At the DFT (r2SCAN) level, Ga2AlAsSb2 in Imm2 (-3% biaxial strain in the (001) plane) shows a calculated minimum direct band gap of 0.615 eV.
According to HSE06@PBE, ordered Al0.75Ga0.25Sb in P-43m (+2% biaxial strain in the (001) plane, other dimensions held) has a calculated minimum direct band gap of 1.105 eV.
According to HSE06@PBE, ordered GeS0.25Se0.5Te0.25 in Pm (-1% biaxial strain in the (001) plane) has a calculated minimum direct band gap of 1.148 eV.
At the DFT (r2SCAN) level, Cs2NaScF6 in Fm-3m shows a calculated minimum direct band gap of 7.630 eV.
Experiment gives unstrained Al2O3 (α, R-3c) a band gap of 8.8 eV (300 K). At the GW (G₀W₀@PBE) level, sapphire (aluminium oxide) (-3.6% biaxial strain in the (0001) plane) shows a calculated minimum direct band gap of 9.273 eV.
At the HSE06@PBE level, SrLa2P2Cl2 in Cc (+1% biaxial strain in the (001) plane, other dimensions held) shows a calculated minimum direct band gap of 1.972 eV.
As measured, SiO2 (P42/mnm) at ambient pressure has an optical gap of 8.75 eV (single crystal, 290 K, optical absorption threshold). According to HSE06@PBE, β-cristobalite SiO2 in I-42d (at 7.5 GPa) has a calculated minimum direct band gap of 8.400 eV.
When AgCl (phase not stated) is measured, the smallest direct gap is 5.46 eV (4.2 K, exciton peak plus binding energy, optical absorption). At the GFN1-xTB (tight binding) level, silver(I) chloride (AgCl) in P63/mmc shows a calculated minimum direct band gap of 2.544 eV.